[r2SCAN] double perovskite Sr2InSbO6, Cl(O) center (site 3 of 3), sublattice concentration 1/24: unit cell dimension a = 5.833 Å, cell parameter along the b axis = 5.893 Å, cell parameter along the c axis = 10.01 Å, average distance from the dopant site to its 2 nearest neighbors = 2.459 Å, lattice volume change on a per-atom basis = 4.399 %
[r2SCAN] wurtzite CdS: unit cell dimension a = 4.164 Å, cell parameter along the c axis = 6.766 Å [observed: a = 5.83 Å]
[r2SCAN] half-Heusler TiPtGe in F-43m, Mo substituting for Ti, 1 in 8: unit cell dimension a = 5.957 Å, average distance from the dopant site to its 4 nearest neighbors = 2.591 Å, lattice volume change on a per-atom basis = 0.498 %
[r2SCAN] Ga3AlP2Sb2 in Cm: unit cell dimension a = 7.113 Å, cell parameter along the b axis = 4.108 Å, cell parameter along the c axis = 13.68 Å, density = 4.571 g/cm^3, mean nearest-neighbour (NN) spacing = 2.443 Å, average nearest-neighbor distance around Al (CN = 4) = 2.531 Å
[r2SCAN] tetragonal LuTaO4 in I41/a: unit cell dimension a = 5.147 Å, cell parameter along the c axis = 10.81 Å, density = 9.736 g/cm^3, mean nearest-neighbour (NN) spacing = 1.954 Å, average nearest-neighbor distance around Lu (CN = 8) = 2.317 Å [observed: LuTaO4 (phase not stated): density = 9.75 g/cm³]
[r2SCAN] Ni5Sb2 in P-1, Au substituting for Ni (site 3 of 4), 1 in 20: unit cell dimension a = 5.495 Å, cell parameter along the b axis = 6.099 Å, lattice volume change on a per-atom basis = 2.551 %
[PBEsol] orthorhombic LiTaO3 in Cmcm: unit cell dimension a = 6.589 Å, cell parameter along the b axis = 7.526 Å, cell parameter along the c axis = 5.635 Å
[r2SCAN] tetragonal TaNb2Mo5 in I4/mmm, Zr(Nb) center, sublattice concentration 1/8: unit cell dimension a = 4.535 Å, cell parameter along the c axis = 12.83 Å, average distance from the dopant site to its 8 nearest neighbors = 2.817 Å, lattice volume change on a per-atom basis = 0.578 %
[PBEsol] monoclinic MgCo6Zn6 in C2/m, Au(Co) center (site 1 of 2), sublattice concentration 1/12: unit cell dimension a = 9.634 Å, cell parameter along the b axis = 8.448 Å, cell parameter along the c axis = 4.836 Å, average distance from the dopant site to its 10 nearest neighbors = 2.609 Å, lattice volume change on a per-atom basis = 2.572 %
[r2SCAN] trigonal WMoCr in P3m1: unit cell dimension a = 4.328 Å, cell parameter along the c axis = 5.313 Å, density = 12.78 g/cm^3, mean nearest-neighbour (NN) spacing = 2.613 Å, shortest interatomic distance = 2.592 Å
[r2SCAN] monoclinic Cu2GeSeTe2 in Cm, Zn(Cu) center, sublattice concentration 1/12: unit cell dimension a = 7.103 Å, cell parameter along the b axis = 12.43 Å, cell parameter along the c axis = 6.887 Å, average distance from the dopant site to its 4 nearest neighbors = 2.606 Å, lattice volume change on a per-atom basis = 1.218 %
[r2SCAN] triclinic AlPS3Se in P1, Co(Al) center, sublattice concentration 1/6: unit cell dimension a = 5.604 Å, cell parameter along the b axis = 5.703 Å, cell parameter along the c axis = 5.933 Å, average distance from the dopant site to its 4 nearest neighbors = 2.247 Å, lattice volume change on a per-atom basis = -0.375 %
[r2SCAN] tetragonal Nb2VAu in P4/mmm: unit cell dimension a = 3.241 Å, cell parameter along the c axis = 6.368 Å
[r2SCAN] monoclinic Mg2La3Ag in C2/m, Y(La) center (next to 4 Ag, 6 La and 4 Mg), sublattice concentration 1/12: unit cell dimension a = 5.553 Å, cell parameter along the b axis = 16.54 Å, cell parameter along the c axis = 3.889 Å, average distance from the dopant site to its 14 nearest neighbors = 3.556 Å, lattice volume change on a per-atom basis = -1.194 %
[r2SCAN] orthorhombic CuGaSiO4 in I212121, Ge(Si) center, sublattice concentration 1/4: unit cell dimension a = 6.806 Å, cell parameter along the b axis = 6.807 Å, cell parameter along the c axis = 6.905 Å, average distance from the dopant site to its 4 nearest neighbors = 1.765 Å, lattice volume change on a per-atom basis = 1.678 %
[PBEsol] MgTb in Pm-3m, Mn substituting for Mg, 25% Mn: unit cell dimension a = 3.674 Å, average distance from the dopant site to its 8 nearest neighbors = 3.182 Å, lattice volume change on a per-atom basis = -6.976 %
[r2SCAN] Nb15Rh in Pm-3m, Sc substituting for Nb (site 4 of 4), 1 in 30: unit cell dimension a = 6.574 Å, average distance from the dopant site to its 8 nearest neighbors = 2.894 Å, lattice volume change on a per-atom basis = 0.643 %
[r2SCAN] rhombohedral Ba2BiTaO6 in R-3, Li(Ta) center, sublattice concentration 1/4: unit cell dimension a = 6.007 Å, cell parameter along the c axis = 14.66 Å, average distance from the dopant site to its 6 nearest neighbors = 2.156 Å, lattice volume change on a per-atom basis = -3.207 %
[r2SCAN] Ag6Al5 in Cm, Ge substituting for Al (next to 4 Ag and 8 Al), 1 in 15: unit cell dimension a = 14.77 Å, cell parameter along the b axis = 2.950 Å, cell parameter along the c axis = 8.364 Å, average distance from the dopant site to its 12 nearest neighbors = 2.870 Å, lattice volume change on a per-atom basis = 0.420 %
[r2SCAN] trigonal Ru3RhPt in P3m1, Pd(Rh) center (next to 6 Rh and 6 Ru), 25% Pd substitution: unit cell dimension a = 2.721 Å, cell parameter along the c axis = 21.81 Å, average distance from the dopant site to its 12 nearest neighbors = 2.743 Å, lattice volume change on a per-atom basis = 0.449 %
[r2SCAN] tetragonal Sr2IrNiO6 in I4/m, K(Sr) center, sublattice concentration 1/8: unit cell dimension a = 5.518 Å, cell parameter along the c axis = 7.911 Å, average distance from the dopant site to its 12 nearest neighbors = 2.833 Å, lattice volume change on a per-atom basis = -0.203 %
[r2SCAN] tetragonal Ba3In2O4S2 in I4/mmm: unit cell dimension a = 4.322 Å, cell parameter along the c axis = 23.71 Å
[r2SCAN] tetragonal LaRhNiSi2 in P4/nmm: unit cell dimension a = 4.113 Å, cell parameter along the c axis = 9.865 Å, density = 7.098 g/cm^3, mean nearest-neighbour (NN) spacing = 2.538 Å, shortest interatomic distance = 2.368 Å
[r2SCAN] rhombohedral Ti2Nb2C3N in R-3m: unit cell dimension a = 3.102 Å, cell parameter along the c axis = 30.40 Å, density = 6.519 g/cm^3, mean nearest-neighbour (NN) spacing = 2.182 Å, shortest interatomic distance = 2.153 Å
[r2SCAN] NaTaOCl4, sheet: unit cell dimension a = 3.848 Å, cell parameter along the b axis = 6.856 Å, vertical height h between the lowest and highest atoms = 3.671 Å
[r2SCAN] 9R-BaRuO3, Pt(Ru) center (site 1 of 2), sublattice concentration 1/6: unit cell dimension a = 5.746 Å, cell parameter along the c axis = 21.89 Å, average distance from the dopant site to its 6 nearest neighbors = 2.026 Å, lattice volume change on a per-atom basis = 1.377 %
[PBEsol] Au2Ag8Zn, (001) film, slab thickness of about 12 Å, surface indexed in the ordered cell: unit cell dimension a = 4.025 Å, cell parameter along the b axis = 14.60 Å, mean nearest-neighbour (NN) spacing = 2.769 Å, vertical height h between the lowest and highest atoms = 11.34 Å
[PBEsol] AgCNS in C2/c, Bi substituting for S, 1 in 8: unit cell dimension a = 8.972 Å, cell parameter along the b axis = 8.205 Å, cell parameter along the c axis = 7.872 Å, avg. dopant–NN distance = 2.230 Å, lattice volume change on a per-atom basis = 3.712 %
[PBEsol] cubic Fe3As in Pm-3n: unit cell dimension a = 4.540 Å
[r2SCAN] ScIn4GaN6 in Cm, C substituting for N (site 5 of 6), 1 in 18: unit cell dimension a = 12.68 Å, cell parameter along the b axis = 3.489 Å, cell parameter along the c axis = 8.246 Å, average distance from the dopant site to its 4 nearest neighbors = 2.155 Å, lattice volume change on a per-atom basis = 0.616 %
[r2SCAN] triclinic CuWO4, Cr(W) center, sublattice concentration 1/4 (remark: not the ground state): unit cell dimension a = 4.679 Å, cell parameter along the b axis = 4.834 Å, cell parameter along the c axis = 5.804 Å, average distance from the dopant site to its 6 nearest neighbors = 1.888 Å, lattice volume change on a per-atom basis = -2.714 %
[r2SCAN] rhombohedral Ca2AsI in R-3m: unit cell dimension a = 4.383 Å, cell parameter along the c axis = 22.37 Å [observed: a = 4.397 Å]